Simulation summary

- ZrS (P4/nmm): PET-OMAD-S (machine-learned potential) cell volume per atom 17.2 Å³ per atom [measured: volume = 19.88 Å³/atom (diffraction)]
- BaPt<sub>2</sub>Zn<sub>2</sub> (I4/mmm), under an applied pressure of 2 GPa: HSE06 hybrid DFT cell volume per atom 20.7 Å³ per atom
- HgCd<sub>5</sub>S<sub>3</sub>Se<sub>3</sub> (P3m1): HSE06 hybrid DFT cell volume per atom 27.3 Å³ per atom
- MoSiGe (P3<sub>2</sub>12): MACE-MPA-0 (machine-learned potential) cell volume per atom 14.4 Å³ per atom
- CaMgS<sub>2</sub>O<sub>8</sub> (R-3): r²SCAN+D3(BJ) cell volume per atom 10.9 Å³ per atom
- Cd<sub>4</sub>ZnSTe<sub>4</sub> (R3m): r2SCAN meta-GGA cell volume per atom 31.8 Å³ per atom
- calcium orthostannate (Pbam): vdW-DF-cx cell volume per atom 13.2 Å³ per atom [measured: volume = 13.02 Å³/atom (diffraction)]
- SrHg<sub>2</sub>Al<sub>2</sub> (I4/mmm): HSE06 hybrid DFT cell volume per atom 23.5 Å³ per atom
- Ag<sub>2</sub>CuGeS<sub>4</sub> (I-4): r2SCAN meta-GGA cell volume per atom 20.7 Å³ per atom
- TiNbCr4 (F-43m): HSE06 hybrid DFT cell volume per atom 13.2 Å³ per atom
- TaNbW<sub>2</sub>C<sub>2</sub> (Pm): r²SCAN+D3(BJ)-ATM cell volume per atom 13.1 Å³ per atom
- PdCu<sub>5</sub> (P-62m): DFT-LDA cell volume per atom 11.6 Å³ per atom
- Y<sub>2</sub>ScInN<sub>4</sub> (P4/mmm), (001)-plane biaxial strain: +3%: r²SCAN+D3(BJ) cell volume per atom 13.9 Å³ per atom
- BaSrAg2P2 (P-3m1), -3.6% biaxial strain in the (0001) plane: r2SCAN meta-GGA cell volume per atom 23.6 Å³ per atom
- TiCo<sub>2</sub>ZnGe<sub>2</sub> (P-3m1): GGA-PBEsol cell volume per atom 13.1 Å³ per atom
- RuCu<sub>4</sub>Al<sub>5</sub> (P4/m): GGA-PBEsol cell volume per atom 12.9 Å³ per atom
- Sc3NiCu2 (Cmmm), at 6 GPa: GGA-PBEsol cell volume per atom 15.3 Å³ per atom
- Mg2GeO4 (Fd-3m), -2% biaxial strain in the (001) plane: rigid-ion Morse (force field) cell volume per atom 10.2 Å³ per atom [measured: unstrained Mg2GeO4 (Fd-3m): volume = 10.01 Å³/atom (diffraction)]
- Al3PAsSb (P3m1): HISS cell volume per atom 23.8 Å³ per atom
- Cs<sub>2</sub>AsOF<sub>5</sub> (I4mm): MACE-MPA-0 (machine-learned potential) cell volume per atom 22.2 Å³ per atom
- TaIr2Cu (I4/mmm), -1.6% biaxial strain in the (001) plane: r2SCAN meta-GGA cell volume per atom 14.3 Å³ per atom
- Hg<sub>6</sub>SeTe<sub>5</sub> (P-4m2): GGA-PBEsol cell volume per atom 33.5 Å³ per atom
- VNbCN (R-3m): r2SCAN meta-GGA cell volume per atom 10.0 Å³ per atom
- ZrRuFeSn (F-43m), uniaxial [110] strain of +2.4%: DFT-LDA cell volume per atom 15.5 Å³ per atom
- β-sodium disulfide: HSE06 hybrid DFT cell volume per atom 22.3 Å³ per atom [measured: NaS (R-3m): volume = 26.23 Å³/atom (diffraction)]
- L12 Fe<sub>3</sub>Pt, (111)-plane biaxial strain: -1.5%: HSE06 hybrid DFT cell volume per atom 13.5 Å³ per atom [measured: unstrained Fe3Pt (Pm-3m): volume = 14.49 Å³/atom (diffraction)]
- BiSb<sub>3</sub>Te<sub>6</sub> (Cm): rVV10 cell volume per atom 35.1 Å³ per atom
- Ca<sub>2</sub>ZnRu<sub>2</sub> (C2/m): HSE06 hybrid DFT cell volume per atom 20.8 Å³ per atom
- La<sub>5</sub>AgS<sub>8</sub> (F-43m): PET-OMAD-S (machine-learned potential) cell volume per atom 28.8 Å³ per atom
- Cd<sub>8</sub>S<sub>3</sub>SeTe<sub>4</sub> (P3m1): PET-OMat-S (machine-learned potential) cell volume per atom 31.6 Å³ per atom
- double perovskite Ba2ScTaO6 (Fm-3m): r2SCAN meta-GGA cell volume per atom 14.0 Å³ per atom
- zirconium germanate (Cmmm), under an applied pressure of 2 GPa: r2SCAN meta-GGA cell volume per atom 11.1 Å³ per atom [measured: ZrGeO4 (I41/a) at ambient pressure: volume = 10.41 Å³/atom (diffraction)]